At the r2SCAN+rVV10 and r2SCAN level, Ga2MgTe2Se2 (C2, No. 5) (remark: signs depend on the cell's orientation) shows a piezoelectric coefficient d34 of 2.1 pC/N and a piezoelectric coefficient d36 of 0.1 pC/N.

According to r2SCAN meta-GGA, Cu2SiSe3 (Cc, No. 9) has a C44 of 28.0 GPa, a C55 of 25.9 GPa, a C66 of 34.9 GPa, a C15 of 10.7 GPa, a C25 of -11.4 GPa and a C35 of -0.9 GPa.

According to r2SCAN+rVV10, Te2Se (P63mc, No. 186) (absolute temperature 300 K) has a third- to second-order force ratio F3/F2 in percent at classical thermal displacements of 18, a percentage contribution of four-phonon processes to the scattering of heat-carrying phonons of 10 and a wave-like tunneling share of κL in percent of 7.

According to r2SCAN meta-GGA, V3AsTe3 (P63/m, No. 176) has a square root of the per-axis mean-square displacement (MSD) of V at 298 K of 0.082 Å, a square root of the per-axis mean-square displacement (MSD) of As at 298 K of 0.083 Å and a square root of the per-axis mean-square displacement (MSD) of Te at 298 K of 0.083 Å.

According to r2SCAN meta-GGA, AlPtLa (Pnma, No. 62) has an average phonon frequency of the La atoms of 103 cm^-1, an average phonon frequency of the Pt atoms of 82 cm^-1 and an average phonon frequency of the Al atoms of 235 cm^-1.

According to r2SCAN+rVV10, BaP4Te2 (Pnma, No. 62) (absolute temperature 600 K) has a phonon frequency below which 50% of the heat is carried for a grain size of 100 nm of 85 cm^-1 and a phonon frequency below which 90% of the heat is carried for a grain size of 100 nm of 188 cm^-1.

According to HSE06 with spin–orbit coupling, electrons in pseudo-orthorhombic Al2CaSi2O8 has an absolute Seebeck coefficient S(T = 600 K) at doping level N = 1e+18 cm⁻³ of -494 uV/K, an absolute Seebeck coefficient S(T = 600 K) at doping level N = 1e+19 cm⁻³ of -298 uV/K and an absolute Seebeck coefficient S(T = 600 K) at doping level N = 1e+20 cm⁻³ of -124 uV/K.

At the HSE06 with spin–orbit coupling level, electrons in alpha-cristobalite SiO2 (P41212) shows an absolute Seebeck coefficient S(T = 300 K) at doping level N = 1e+18 cm⁻³ of -412 uV/K, an absolute Seebeck coefficient S(T = 300 K) at doping level N = 1e+19 cm⁻³ of -221 uV/K and an absolute Seebeck coefficient S(T = 300 K) at doping level N = 1e+20 cm⁻³ of -73 uV/K.

According to r2SCAN meta-GGA, BaSrAg2Te2F2 (P4mm) has a specific heat capacity at constant volume cV (T = 298 K) of 0.262 J g⁻¹ K⁻¹.

According to r2SCAN+rVV10, MgAs2Te4 (R-3m) has a formation energy per atom of -0.26 eV per atom.

At the r2SCAN and r2SCAN+rVV10 level, MgGeO3 (P21/m, No. 11) shows a static dielectric constant κ of 6.7. In experiments on MgGeO3 (Pbca), the static permittivity is 6.8 (polycrystal, microwave dielectric measurement).

According to HSE06 with spin–orbit coupling, holes in GaSrF5 (C2/c, No. 15) (remark: The holes are so heavy that they may hop rather than move in bands, which the calculation assumes) has an absolute Seebeck coefficient S(T = 600 K) at doping level N = 1e+18 cm⁻³ of 874 uV/K, an absolute Seebeck coefficient S(T = 600 K) at doping level N = 1e+19 cm⁻³ of 675 uV/K, an absolute Seebeck coefficient S(T = 600 K) at doping level N = 1e+20 cm⁻³ of 477 uV/K and an absolute Seebeck coefficient S(T = 600 K) at doping level N = 1e+21 cm⁻³ of 279 uV/K.

At the r2SCAN meta-GGA level, Nb3B2 (P4/mbm, No. 127) shows an electron–phonon mass-enhancement parameter λ of 0.21, a proportion of the total e-ph coupling strength λ carried by the three lowest-lying branches of 11 %, a superconducting critical temperature Tc of 0.00 K, an anisotropic Tc of 0.00 K, a phonon-enhanced Sommerfeld coefficient of 3.9 mJ/(K² mol of formula units) and an electronic density of states N(EF) for both spin directions of 0.27 per eV per atom.

At the r2SCAN meta-GGA level, Ta2BaO6 (P-31m, No. 162) shows a static dielectric constant κ of 15.4. When Ta2BaO6 (phase not stated) is measured, the static permittivity is 22 (film, sputtered).

According to r2SCAN+U+rVV10, CrTa2F12 (P-1) has an average on-site IFC (Cr) of 225 N/m, an average on-site IFC (Ta) of 747 N/m and an average on-site IFC (F) of 166 N/m.

According to r2SCAN meta-GGA, Ca2CN2F2 (P-3m1, No. 164) (absolute temperature 300 K) has a heat-carrier mean free path (median) of 11 nm, a median phonon group velocity (heat-carrying modes) of 3.4 km/s and a median lifetime of heat-carrying phonons of 3.0 ps.

According to r2SCAN+U+rVV10, Tutton salt Tl2Mn(SO4)2·6H2O (remark: without LO-TO splitting) has a highest Γ-point phonon frequency of 3483 cm^-1.

At the r2SCAN+rVV10 level, In4AsP3 (P-43m, No. 215) shows an average linear TEC at T = 1000 K of 5.4 ppm/°C and an average linear TEC at T = 1300 K of 5.4 ppm/°C.

According to r2SCAN meta-GGA, CaSrGe (Pnma, No. 62) (absolute temperature 600 K) has a frequency at 50% cumulative lattice thermal conductivity of 45 cm^-1 and a frequency at 90% cumulative lattice thermal conductivity of 110 cm^-1.

According to HSE06 with spin–orbit coupling, PtCaGe2 (Immm, No. 71) has a ratio of a-axis electrical conductivity to relaxation time at 300 K without doping of 510 ×10¹⁸ per Ω m s, a ratio of a-axis electrical conductivity to relaxation time at 600 K without doping of 510 ×10¹⁸ per Ω m s, a ratio of a-axis electrical conductivity to relaxation time at 900 K without doping of 500 ×10¹⁸ per Ω m s, an intrinsic electrical conductivity in the b direction divided by the relaxation time at 300 K of 120 ×10¹⁸ per Ω m s, an intrinsic electrical conductivity in the b direction divided by the relaxation time at 600 K of 120 ×10¹⁸ per Ω m s and an intrinsic electrical conductivity in the b direction divided by the relaxation time at 900 K of 120 ×10¹⁸ per Ω m s.

According to r2SCAN meta-GGA, CaSeO4 (Cmce) (at 600 K) has a heat-carrier mean free path (median) of 7.8 nm, a median phonon group velocity (heat-carrying modes) of 2.9 km/s and a median lifetime of heat-carrying phonons of 2.5 ps.

According to r2SCAN meta-GGA, Cu2BaSiSeS3 (P1, No. 1) (remark: signs depend on the cell's orientation) has a piezoelectric coefficient d21 of 4.9 pC/N, a piezoelectric coefficient d22 of -1.8 pC/N, a piezoelectric coefficient d23 of 0.3 pC/N, a piezoelectric coefficient d24 of -20.5 pC/N, a piezoelectric coefficient d25 of 26.6 pC/N and a piezoelectric coefficient d26 of -2.5 pC/N.

According to r2SCAN+U, PtMnTeO6 (P-31c, No. 163) (absolute temperature 300 K) has a median group velocity vg of the heat carriers in the most thermally resistive direction of 1.8 km/s and a median relaxation time of heat-carrying phonons along the lowest-κ direction of 22 ps.

According to r2SCAN with spin–orbit coupling, CaCu2O4 (Pmna) (remark: The undoped crystal's own electrons and holes change the coefficient by 10 μV/K or more up to 10¹⁹ per cm³ at 900 K, and the second set's often at heavier doping and lower temperature too. Those values, of which some even have their sign reversed, hang on the gap, and on giving electrons and holes the same relaxation time. r2SCAN usually makes a gap too narrow. HSE06 gives these bands a gap of 2.52 eV) has a thermopower S (undoped, T = 600 K) of -451 uV/K and a thermopower S (undoped, T = 900 K) of -368 uV/K.